First-principles data

Task: estimate the PBEsol0 result for tetragonal PbWS4 (I41/a).
Answer: calculated Eg^dir 2.118 eV

Q: What does GGA-PBE give for a theta-alumina(100) slab (C2/m) (17.4 Å film)?
A: The electron affinity is 2.57 eV.
In the lab, Al2O3 (phase not stated) shows an electron affinity of 1.92 eV.

Q: What does r²SCAN give for a substitutional Zn impurity at the Al site (Zn_Al) (site 1 of 2) in trigonal InAl2P3 (P3m1) (1 in 8)?
A: The ΔE_sub is 1.53 eV.

Task: estimate the LDA result for rhombohedral PbSiAs2 (R3m) (remark: doubtful: it includes the strain energy of another functional's geometry).
Answer: E_f 0.14 eV atom⁻¹

Q: What does MACE-MPA-0 (machine-learned potential) give for chalcopyrite CdGeAs2 (I-42d)?
A: The atomic volume is 26.3 A^3/atom.

Task: estimate the PBE+D3(BJ) result for monoclinic Au4N3Br2Cl (C2).
Answer: N(E) within ~0.4 eV of EF 0.390 states/eV per atom

Task: estimate the GGA-PBEsol result for the (001) surface of beta-SbO2 (C2/c) (3.9 Å film).
Answer: electron work function 6.07 eV

Q: What does HSE06@PBE give for a monoclinic ordered In0.25Ga0.75N(010) slab (Cm) (4.9 Å film)?
A: The calculated Eg^dir is 1.983 eV.
Experimentally, In0.25Ga0.75N (alloy, wurtzite, P63mc) has a band gap of 2.71 eV (film, spectroscopic ellipsometry).